1. TiMo6Al in C2/m, No. 12, neutral interstitial O atom (O_{i}), supercell of 24 atoms: hybrid DFT (HSE06) N(E) within ~0.4 eV of EF 0.496 states/eV per atom
2. LaRu2Si2N in I4/mmm, No. 139: HISS N(E) within ~0.4 eV of EF 0.143 states/eV per atom
3. BeZnSe2(010) surface in Pmc21, No. 26, t_film = 13.2 Å: TASK E_vac − E_VBM 5.94 eV
4. GaAlPSb in P3m1, No. 156, neutral P monovacancy (V_{P}) (site 2 of 3), supercell of 48 atoms: MS-PBEl theoretical HOMO-LUMO energy gap ΔEHL 0.000 eV
5. LaY4Al2 in R-3m, (10-11) surface, 13.5 Å film: r²SCAN+SOC E_vac − EF 3.05 eV
6. Zr2Ti2Si3GeTe4 in Fmm2, No. 42: DFT (PBEsol) polycrystalline longitudinal elastic wave velocity vl 4.906 km/s, transverse acoustic velocity vT in polycrystalline form 2.994 km/s, ΘD (elastic) 364.3 K
7. ZrTi2WC4 in C2/m, No. 12: DFT (r2SCAN) formation energy -0.79 eV atom⁻¹
8. Zr4GaSi in P4/mcc, (101) surface, 8.3 Å film: vdW-DF3-opt2 (remark: doubtful: it includes the strain energy of another functional's geometry) surface energy per unit area 2.06 J/m²
9. Ta5W(110) surface in P4/mmm, No. 123, t_film = 6.9 Å: DFT (LDA) theoretical energy band gap 0.00 eV
10. Ba2SrCaTe4 in P2/m, No. 10: hybrid DFT (HSE06) formation energy -1.95 eV atom⁻¹
11. Mg4Pt2PdAu(10-10) surface in R-3m, No. 166, t_film = 5.2 Å: hybrid DFT (HSE06) N(E) within ~0.2 eV of EF 0.275 states/eV per atom
12. InAl4As3Sb2(010) surface in Imm2, No. 44, t_film = 8.4 Å: HSE12s E_vac − E_VBM 5.35 eV
13. TaPt, thin film exposing the (110) face, t_film ≈ 9 Å, surface ∥ parent {11-22}_hex: HSE12 E_vac − EF 4.45 eV
14. CoNiSi(110) surface in Pnma, No. 62, t_film = 4.4 Å: DFT (PBEsol) surface energy per unit area 2.46 J/m²
15. Sr2Cu2SSeF2 in P4mm, No. 99, Mg at the Cu position (Mg_{Cu}), site fraction 1/8: hybrid DFT (HSE06) theoretical widest band gap in the vicinity of the Fermi level 2.283 eV, theoretical HOMO-LUMO energy gap ΔEHL 0.000 eV
16. TiNbCN in P-6m2, No. 187, P at the C position (P_{C}) (next to 5 Nb), 16.7% P doping: BLYP N(E) within ~0.4 eV of EF 0.487 states/eV per atom
17. YPt6B2 in P-31m, No. 162, Ga at the B position (Ga_{B}), site fraction 1/6: r²SCAN+SOC substitutional energy 1.55 eV
18. Y5Pd4In in P4/mmm, (110) surface, 4.9 Å film: r²SCAN+SOC theoretical energy band gap 0.00 eV
19. OsCl4 in Cmmm: rVV10 largest atomic spin magnetic moment 1.135 μB
20. LaYGe3(001) surface in Cmcm, No. 63, t_film = 8.0 Å: hybrid DFT (HSE06) (remark: doubtful) N(E) within ~0.2 eV of EF 0.330 states/eV per atom
21. ZnGa2S4 in P-42m, No. 111, As at the S position (As_{S}), site fraction 1/16: DFT (LDA) total magnetic moment per cell 1 μB, largest atomic spin magnetic moment 0.607 μB
22. WMo5C3 in Cm, neutral W vacancy, 36-atom cell: WC N(E) within ~0.4 eV of EF 0.502 states/eV per atom
23. AlN, Ru at the Al position (Ru_{Al}), site fraction 1/36: DFT (LDA) (remark: doubtful: it includes the strain energy of another functional's geometry) substitutional energy 7.03 eV
24. Mg5Zn4 in I4/mmm, No. 139, Cd at the Zn position (Cd_{Zn}), site fraction 1/12: HISS N(E) within ~0.4 eV of EF 0.291 states/eV per atom
25. Nb3WV2C6 in Pm: r²SCAN+SOC N(E) within ~0.4 eV of EF 0.430 states/eV per atom
26. MoPt2Si3 in Pmc21, No. 26, neutral Pt monovacancy (V_{Pt}) (10-fold site), 24-atom cell, chemical potentials of the pure elements: hybrid DFT (HSE06) (remark: doubtful: it includes the strain energy of another functional's geometry) E_f 3.00 eV
27. Sr2Pt4Si3 in C2, neutral Sr-on-Pt antisite (4-fold site), 36-atom cell, from the pure elements: r²SCAN+SOC (remark: doubtful: it includes the strain energy of another functional's geometry) E_f 2.27 eV
28. ZrAgAl(110) surface in I4mm, No. 107, t_film = 10.7 Å: DFT (LDA) (remark: doubtful: it includes the strain energy of another functional's geometry) surface energy per unit area 1.70 J/m²
29. CoPd in P3m1, No. 156: WC N(E) within ~0.4 eV of EF 1.053 states/eV per atom, spin polarization near the Fermi level -50.10 %, largest atomic spin magnetic moment 1.866 μB; vs lab value: CoPd (alloy, Fm-3m): ordered moment = 2 μB (for Co, neutron diffuse scattering)
30. Ta3Nb2Au in Cmmm: hybrid DFT (HSE06) theoretical energy band gap 0.00 eV
31. Sr6CuAg5Zn6 in P-62m, No. 189: hybrid DFT (HSE06) N(E) within ~0.4 eV of EF 0.541 states/eV per atom
32. Mn2Pd5Cu in I4/mmm, Ni substituting for Cu, 1 in 4: DFT (r2SCAN) a-axis length 5.545 Å, c-axis length 7.505 Å, average distance from the impurity site to the 12 nearest atoms 2.725 Å, lattice volume change on a per-atom basis -0.175 %